According to PET-OMAD-S (machine-learned potential), thortveitite-type In2Si2O7 has a volume of 12 Å3/atom. In experiments on In2Si2O7 (C2/m), the volume is 11.89 Å³/atom (300 K, diffraction).